DFT results

HSE06 run on NiAs-type ScTe, uniaxial strain ∥ [1-100]: +2%, transverse dimensions constant finished: frequency of the lowest Γ-point optical mode (negative values denote imaginary frequencies) = 117.8 cm⁻¹
PBEsol run on WMoO4 (Imm2) finished: volume = 17 Å³/atom
HSE06 run on CaTiO3 (Imma), same cell size and shape as CaSnO3 finished: theoretical E_g = 3.4 eV; vs expt.: unstrained CaTiO3 (Pnma): band gap = 3.2 eV (powder, 295 K, UV-vis absorption)
HLE17 run on TeS2 (C2), at 3 GPa finished: theoretical E_g = 1.2 eV
PBEsol run on MgRu2Al3 (P4/mmm) finished: volume = 15 Å³/atom
optB88-vdW run on Ca2CoO3 (P-3m1), same cell size and shape as Ca2MnO3 finished: maximum local spin moment = 2.555 μB
r2SCAN run on BaErB2O6 (R-3) finished: maximum local spin moment = 3.265 μB
PET-MAD-S 1.6 (machine-learned potential) run on zinc-blende ZnSe (F-43m) finished: volume = 23 Å³/atom; vs expt.: volume = 22.55 Å³/atom (diffraction)
optB86b-vdW run on PbMoF6 (R-3) finished: density of states within about 0.2 eV of the Fermi energy = 0.967 states/eV per atom, DOS spin polarization near E_F = 100 %, maximum local spin moment = 1.679 μB
LDA (VWN) run on ScGe (P2_1/m) finished: density of states within about 0.4 eV of the Fermi energy = 0.537 states/eV per atom
TM run on Ir3WO8 (Immm) (remark: doubtful) finished: E_form = -1.1 eV per atom
HSE06 run on MgY3N (Pm-3m), +1.5% (001) biaxial strain (remark: doubtful: the average over energy may be far from the value at the Fermi level itself, and can even change the other way) finished: density of states within about 0.2 eV of the Fermi energy = 0.627 states/eV per atom
PBEsol run on TaW2Ru2 (I4/mmm) finished: theoretical E_g = 0.0 eV
PBEsol run on CsBrCl2 (R-3m) finished: E_form = -1.2 eV per atom
HSE06 run on K2ThSb2 (P-3m1) finished: theoretical E_g = 1.2 eV
r2SCAN run on ZrTi2Al4 (I4/mmm) finished: phonon-limited basal-plane resistivity at 300 K = 40.64 μΩ·cm, e-ph resistivity at 300 K (I ∥ c) = 19.77 μΩ·cm, dimensionless electron–phonon coupling λ_el-ph = 0.386, electron mean free path λ (300 K) = 4.742 nm
HSE06 run on Ba4Po3Te (Pm-3m) finished: m_h* (harmonic average over directions) = 0.334 m_e, Voigt–Reuss–Hill shear modulus = 16.24 GPa, polycrystalline Young's modulus (Hill) = 40.78 GPa, highest Gamma-point phonon wavenumber of the calculated cell = 90.30 cm⁻¹, energy of mixing ΔE_mix (reference states: BaPo and BaTe, both in space group Fm-3m) = 2.948 meV/atom, ν_H = 0.256
optB88-vdW run on HfAuCu4 (F-43m) finished: density of states within about 0.2 eV of the Fermi energy = 0.504 states/eV per atom
HISS run on Ca3Pb6BiSb2 (C2/m), same cell size and shape as Ca3In6BiSb2 finished: density of states within about 0.4 eV of the Fermi energy = 0.403 states/eV per atom
vdW-DF3-opt1 run on Al2SSe2 (Imm2) finished: theoretical min. direct gap = 2.274 eV
PBEsol run on NbRh5 (Cmmm), (001) in-plane biaxial strain of +2.4%, no out-of-plane cell relaxation finished: density of states within about 0.2 eV of the Fermi energy = 0.893 states/eV per atom, energy relative to the unstrained structure = 30.27 meV/atom, average in-plane normal stress (+ tensile, − compressive) = 13.42 GPa
mBJ run on ZrSi2C3 (Imm2) finished: m_h* (harmonic average over directions) = 0.833 m_e
PBEsol run on ordered Cd0.5Zn0.5Te (Pmm2), (001) in-plane biaxial strain of +2%, no out-of-plane cell relaxation finished: theoretical min. direct gap = 0.718 eV
PBEsol run on ErPtP (F-43m) finished: second-order elastic constant C44 = -8.04 GPa
r2SCAN run on ordered GaP0.6As0.4 (I-4m2) finished: E_form = -0.5 eV per atom
PET-OMAD-S (machine-learned potential) run on AlPd2 (I4/mmm), same cell size and shape as AlAu2 finished: frequency of the lowest Γ-point optical mode (negative values denote imaginary frequencies) = 103.0 cm⁻¹
PBE0 run on ordered Ga0.8In0.2N (Immm) finished: theoretical E_g = 2.4 eV; vs expt.: Ga0.8In0.2N (alloy, P63mc): band gap = 2.58 eV (film, 51 nm, band-edge photoluminescence peak)
r2SCAN-L run on NaAg3Cl3Br (P4/mmm) finished: m_h* (harmonic average over directions) = 0.636 m_e, energy of mixing ΔE_mix (reference states: Na4Cl3Br and Ag4Cl3Br, both in space group Pm-3m) = 1.090 meV/atom
r2SCAN run on La3TlZn2 (P-3m1) finished: E_form = -0.4 eV per atom
WC run on GaSb, 3 GPa finished: theoretical min. direct gap = 0.331 eV; vs expt.: GaSb (ZnS type, F-43m) at ambient pressure: band gap = 0.7 eV (298 K)
M06 run on CsGaSbH (P3m1) finished: theoretical min. direct gap = 1.775 eV
PBEsol run on MnFePt2Ni4 (C222) finished: density of states within about 0.4 eV of the Fermi energy = 1.258 states/eV per atom, DOS spin polarization near E_F = -8.29 %, Voigt–Reuss–Hill shear modulus = 94.26 GPa, polycrystalline Young's modulus (Hill) = 245.9 GPa, highest Gamma-point phonon wavenumber of the calculated cell = 276.0 cm⁻¹, maximum local spin moment = 3.051 μB